Ge2SbAsTe5 in P3m1 by GLLB-SC => m$_{e}$* 0.09 m₀
tetragonal MgHf$_{11}$Si$_{8}$ in P4/m, No. 83 by PET-OMat-S (machine-learned potential) => lowest optical phonon frequency at Γ (imaginary shown as negative) 79.72 1/cm
orthorhombic Sc$_{4}$HfZrO$_{10}$ in Amm2, No. 38 by DFT-PBEsol => ΔE$_{f}$ -3.63 eV per atom
CdCr$_{2}$S$_{4}$ thiospinel, +2.25% (001) biaxial strain, out-of-plane dimension fixed by PET-OMat-S (machine-learned potential) => lowest optical phonon frequency at Γ (imaginary shown as negative) 77.42 1/cm
trigonal Mo$_{2}$Ta$_{2}$CN$_{3}$ in P3m1, No. 156 by DFT-PBE => ΔE$_{f}$ -0.63 eV per atom
InGaAs2 in P3m1, +1.5% biaxial strain in the (11-20) plane by DFT (LDA) => lowest optical phonon frequency at Γ (imaginary shown as negative) 47.57 1/cm
monoclinic Cd$_{3}$HgS$_{3}$Se in Pm, No. 6, uniaxial strain ε = -1.5% along [001] by DFT-PBEsol => m$_{e}$* 0.06 m₀
rock-salt GeSe in Fm-3m by DFT-PBEsol => average volume per atom 21.4 Å3/atom [expt.: GeSe (Pnma): volume = 22.57 Å³/atom (diffraction)]
rhombohedral K$_{2}$O$_{6}$BrCl in R3m, No. 160, uniaxial strain ε = +3.6% along [1$\bar{1}$00] by DFT-PBEsol => m$_{e}$* 1.00 m₀
MoSeTe, sheet, on the lattice of HfSeTe by DFT-PBEsol => average nearest-neighbour interatomic distance 2.648 angstrom, height difference Δz between the highest and lowest atoms 3.087 angstrom, ⟨d$_{NN}$⟩ (Mo site, 6-fold coordination) 2.685 angstrom
In5ScN6 in P31m by DFT-r2SCAN => bulk elastic modulus 142 GPa
tetragonal K$_{2}$PdBr$_{4}$ in P4/mmm, No. 123 by DFT-PBEsol => ΔE$_{f}$ -1.29 eV per atom [expt.: formation enthalpy = -938.1 kJ/mol (298 K)]
trigonal YScInN$_{3}$ in P3m1, No. 156 by DFT-PBE => computed E$_{gap}$ 1.21 eV
GaAlPSb in P3m1, +3% biaxial strain in the (0001) plane, other dimensions held by PET-OMAD-S (machine-learned potential) => energy difference ΔE with respect to the unstrained lattice 17.65 meV atom⁻¹, average in-plane stress (tensile positive) 3.650 GPa
cubic CsKPdF$_{6}$ in F$\bar{4}$3m, No. 216 by DFT-PBEsol => density ρ 3.977 g/cm3, average nearest-neighbour interatomic distance 2.182 angstrom, cell length a 8.686 angstrom, ⟨d$_{NN}$⟩ (Pd site, 6-fold coordination) 1.925 angstrom
rhombohedral AlBO$_{3}$ in R$\bar{3}$c, No. 167, using the ScBO$_{3}$ cell parameters by DFT-PBEsol => computed min. direct gap 3.775 eV
monoclinic W$_{4}$Se$_{7}$S in Cm, No. 8 by optB88-vdW => computed E$_{gap}$ 0.84 eV
monoclinic Li$_{2}$NiZrO$_{4}$ in C2/m, No. 12 by DFT-PBE => reciprocal of the direction-averaged inverse hole effective mass 1.404 m₀, maximum spin magnetic moment on a single atom 1.515 μB
tetragonal MnFePtNi in P4mm, No. 99, under biaxial strain of +1.5% in the (100) plane by DFT (LDA) => net magnetic moment μ 0.00 μB per atom
orthorhombic Fe$_{3}$PtB$_{4}$ in Imm2, No. 44 by DFT-PBEsol => average volume per atom 8.5 Å3/atom
rhombohedral LiBiTi$_{2}$O$_{6}$ in R3, No. 146, under biaxial strain of +1% in the (0001) plane by DFT-r2SCAN => cell length a 5.437 angstrom, cell parameter along the c axis 13.62 angstrom, density ρ 5.823 g/cm3, average nearest-neighbour interatomic distance 1.932 angstrom, minimum first-shell distance around Bi 2.307 angstrom, longest Bi bond length in the first coordination shell 2.434 angstrom
orthorhombic Be$_{3}$ZnO$_{4}$ in Amm2, No. 38 by DFT-r2SCAN => m$_{e}$* 0.47 m₀
Cd5ZnS5Se in P2, +3% uniaxial strain along [001], other dimensions held by DFT (LDA) => reciprocal of the direction-averaged inverse hole effective mass 0.224 m₀
tetragonal CaCdO$_{2}$ in P4/mmm, No. 123 by PW91 (remark: doubtful: the k-mesh, or the interpolation on it, may be too coarse) => DOS within ~0.2 eV of E$_{F}$ 0.086 states/eV per atom